First-principles data

Formula	Space group	System	Method	Remark	Result	measured
Mg3Nb2O8	C2/m, No. 12	-1.5% [001] uniaxial strain	HSE06	-	a 10.47 Å; cell length b 6.108 Å; c-axis lattice parameter 5.101 Å; mass per unit volume 4.222 g cm⁻³; ⟨d_NN⟩ 1.896 Å; smallest first-neighbour distance of niobium 1.826 Å	-
monoclinic HfMo2O8	C2/c, No. 15	+3% [100] uniaxial strain, lateral dimensions fixed	r2SCAN	-	strain energy per atom 7.014 meV/atom; uniaxial normal stress (compression negative) 5.638 GPa	-
RbKSSe	P3m1, No. 156	-	PET-OMat-S (machine-learned potential)	-	ω_max(Γ) of the simulation cell 349.5 cm⁻¹	-
CaAsH	P2_1/m, No. 11	-	PBEsol+SOC	-	G_Hill 25.36 GPa; Young's modulus E in the Hill approximation 63.30 GPa; Poisson's ratio from the Hill-averaged bulk and shear moduli 0.248; isotropic aggregate V_P 4.638 km/s; S-wave velocity of the polycrystalline material 2.685 km/s; Debye temperature Θ_D from the average sound velocity 337.0 K	-
TaPt2Cu	Pmmm, No. 47	-	MACE-MPA-0 (machine-learned potential)	without LO-TO splitting	ω_max(Γ) 178 cm⁻¹	-
Hf2Pd	I4/mmm	-	PET-OMAD-S (machine-learned potential)	-	B_0 134 GPa	-
ScNaS2	R-3m	-	r2SCAN+D3(BJ)	doubtful: it includes the strain energy of another functional's geometry	E_form -1.81 eV atom⁻¹	-
Ba2AuSb	Amm2, No. 38	-	HSE06	-	N(E) within ~0.2 eV of E_F 0.070 states/eV per atom	-
SrS3	P-421m	-	optB88-vdW	-	electron band mass 0.63 m0	-
zinc blende BN	-	shear strain of +0.75% between the [110] and [001] directions	PBEsol	-	strain energy per atom 0.469 meV/atom; shear stress 3.417 GPa	-
V2MoFe	F-43m, No. 216	-	MS2	-	total magnetic moment per atom 0.01 μB/atom	-
LiAgGa2Te4	I-42m, No. 121	-	r2SCAN+D3(BJ)	doubtful	electron band mass 0.13 m0	-
WSe3	Pm-3m, No. 221	-	vdW-DF-cx	without LO-TO splitting	ω_max(Γ) 238 cm⁻¹	-
AgAuCuSbTe4	P222, No. 16	in the unit cell of AgAuCuVTe4	PBEsol	-	wavenumber of the lowest-lying optical phonon at the Brillouin zone centre (negative if imaginary) 29.89 cm⁻¹	-
SnBi4Se7	P-3m1	-	LDA	-	wavenumber of the lowest-lying optical phonon at the Brillouin zone centre (negative if imaginary) 21.30 cm⁻¹	-
SrGa4O7	C2/c	+0.75% uniaxial strain along [010]	PBEsol	-	average volume per atom 14.2 A^3/atom	unstrained SrGa4O7 (C2/c): volume 14.11 Å³/atom (diffraction)
Co3InN	Pm-3m, No. 221	-	M06-SX	-	total magnetic moment per atom 0.61 μB/atom	-
cubic BaZrO3	Pm-3m, No. 221	-	HSE06+BSE	-	refractive index n at 589 nm with electron-hole interaction 2.238	-
CaIrSn	P4/nmm, No. 129	(001) plane strained biaxially by -1.5%	optB86b-vdW	-	N(E) within ~0.2 eV of E_F 0.512 states/eV per atom	-
CoCuSn2	P-3m1, No. 164	-	PBEsol	-	orientationally averaged ρλ figure of merit 9.182 10⁻¹⁶ Ω m²; bulk resistivity × MFP, basal plane 7.448 10⁻¹⁶ Ω m²; c-axis resistivity scaling figure of merit (ρ_0λ) 17.18 10⁻¹⁶ Ω m²; Poisson's ratio from the Hill-averaged bulk and shear moduli 0.318; isotropic aggregate V_P 4.543 km/s; S-wave velocity of the polycrystalline material 2.346 km/s	-
InBi	P4/nmm	+2.4% biaxial strain in the (001) plane	PBEsol	-	strain perpendicular to the (001) plane -3.859 %	-
Ca3ZnAl3Ga2	P-62m	-	r2SCAN	-	average volume per atom 21.2 A^3/atom	-
CaPdGa2Ge	I4mm, No. 107	-	HSE06	-	B_0 81 GPa	-
Rb2KInI4	P2/m, No. 10	-	PBEsol	-	E_form -1.36 eV atom⁻¹	-